GGA-PBEsol predicts that Ba8Ca (1 0 0) (space group I4/mmm) (6.4 Å thick film) has a work function of 2.4 eV.
r²SCAN gives Zn3Cd2S4Se (space group P1) a volume of 22 Å³/atom.
WC gives a neutral C_i center in Sr2AgGe2 (space group C2/m) (pure-element reservoirs, 30-atom supercell) (remark: doubtful: it includes the strain energy of another functional's geometry) a formation energy of 2.1 eV.
HSE06 gives a Bi_As center in BaHfAs2O8 (space group P-3) (1 out of 6) (remark: doubtful) a calculated widest gap near the Fermi level of 3.573 eV.
HSE06 predicts that Ba2YOsO6 (1 1 0) (space group Fm-3m) (5.9 Å thick film) (remark: not the ground state) has an ionization energy of 4.0 eV.
HSE12s predicts that an ultrathin sheet of W2MoS4Te2 (space group Cm) (1-layer) has a calculated smallest direct gap of 1.970 eV.
HSE06+D3(BJ) gives Ga8Se3S5 (space group P1) a calculated widest gap near the Fermi level of 2.138 eV and a calculated gap between filled and empty levels of 2.138 eV.
EAM (force field) predicts that CoPtNi2 (space group I4/mmm) has an elastic constant C44 of 98.28 GPa, a Poisson's ratio (Hill average) of 0.361, a longitudinal speed of sound in a polycrystal of 4.654 km/s, a transverse speed of sound in a polycrystal of 2.172 km/s and an elastic Debye temperature of 321.8 K.
HSE06 predicts that the (001) surface of ScCu2Si (space group Cmcm) (9.5 Å film) has a density of states within about 0.2 eV of the Fermi level of 0.169 states/eV per atom.
PBEsol+D3(BJ) predicts that Rb2AsOF5 (1 0 0) (space group I4mm) (5.9 Å thick film) has an ionization energy of 5.9 eV.
SevenNet-0 (machine-learned potential) predicts that a Pd_Co center in Mn2CoB2 (space group Cmmm) (1 out of 6) has a substitution energy of 0.2 eV.
r2SCAN+rVV10 gives a Zn_Ag center in SrAg2GaSn (space group I4mm) (1 out of 10) (remark: doubtful: it includes the strain energy of another functional's geometry) a substitution energy of -0.2 eV.
r²SCAN predicts that a neutral V_Ca center in CaGa3Al (space group I4mm) (25-atom supercell) has a density of states within about 0.4 eV of the Fermi level of 0.264 states/eV per atom.
r²SCAN gives MnPt3Cu (space group Cmcm) (remark: not the ground state) a lattice constant a of 3.919 Å, a lattice constant b of 18.75 Å, a lattice constant c of 3.903 Å, a density of 16.30 g/cm³, a mean distance to the nearest neighbour of 2.664 Å and a shortest distance between two atoms of 2.653 Å.
BLYP predicts that an ultrathin sheet of SnSe has an ionization energy of 3.8 eV.
MS0 predicts that Co2MgAl (space group I4/mmm) has a volume of 12 Å³/atom.
PET-MAD-S 1.6 (machine-learned potential) gives YZn2Al2 (space group I4/mmm) an elastic constant C44 of 59.15 GPa and a Poisson's ratio (Hill average) of 0.246.
GGA-PBEsol gives Fe2Co2Al (0001) (space group R-3m) (8.3 Å thick film) a work function of 4.3 eV.
HSE06 gives Sc substituting for Ta in M-YTaO4 (space group C2/c) (1 in 4) a calculated widest gap near the Fermi level of 3.736 eV, a calculated gap between filled and empty levels of 1.823 eV, a net spin moment of the cell of 2 μB and a largest spin moment on one atom of 0.742 μB. In experiments on undoped YTaO4 (C2/c), the band gap is 5.0 eV (transmittance).
HLE17 predicts that Cs2TaClBr5 (space group I4mm) has a density of states within about 0.4 eV of the Fermi level of 0.874 states/eV per atom.
HSE03 gives Ni2CuAl3 (1 1 0) (space group P4/mmm) (6.1 Å thick film) a density of states within about 0.2 eV of the Fermi level of 0.312 states/eV per atom.
OFR2 predicts that a Ta_Nb center (site 2 of 2) in alpha-Nb2C (space group Pnma) (1 out of 16) (remark: doubtful: it includes the strain energy of another functional's geometry) has a substitution energy of -0.1 eV.
DSH gives Bi4Al3GaO12 (space group P2) (remark: doubtful: the k-points may have missed a band edge, or a crossing of bands) a calculated band gap of 4.2 eV.
HSE06 gives a neutral V_Pt center in SrScPt2In (space group I-4m2) (25-atom supercell) a density of states within about 0.4 eV of the Fermi level of 0.517 states/eV per atom.
GGA-PBEsol gives a Pd_Ni center (site 2 of 2) in Co7Ni2Cu (space group P3m1) (dopant: Pd, 25%) a density of states within about 0.4 eV of the Fermi level of 0.920 states/eV per atom, a spin polarisation near the Fermi level of -57.97 %, a net spin moment of the cell of 25.21 μB and a largest spin moment on one atom of 1.751 μB.
HISS gives Fe3Co2Ni (1 1 0) (space group P4mm) (6.9 Å thick film) a calculated band gap of 0.0 eV.
r²SCAN gives the (11-20) surface of PtNiAl3 (space group P3m1) (6.2 Å film) a work function of 4.8 eV.
DD-PBE0 gives Lu6WO12 (space group R-3) a calculated widest gap near the Fermi level of 4.633 eV and a calculated gap between filled and empty levels of 4.633 eV.
HSE06 gives NaFeP (1 0 1) (space group P4/nmm) (9.8 Å thick film) (remark: doubtful) a work function of 3.9 eV.
GGA-PBEsol predicts that chalcopyrite In0.5Ga0.5Sb has an elastic constant C44 of 32.26 GPa, a Poisson's ratio (Hill average) of 0.273, a Vickers hardness (empirical estimate) of 3.788 GPa, a longitudinal speed of sound in a polycrystal of 3.769 km/s, a transverse speed of sound in a polycrystal of 2.106 km/s and an elastic Debye temperature of 221.2 K.
SOGGA gives a Mo_Bi center in Pd2BiTe3 (space group P-3m1) (1 out of 6) a density of states within about 0.4 eV of the Fermi level of 0.540 states/eV per atom.
N12 predicts that an Y_La center (site 3 of 5) in ordered La3In0.75Al0.25 (space group P4/mmm) (1 out of 24) has a density of states within about 0.4 eV of the Fermi level of 1.465 states/eV per atom.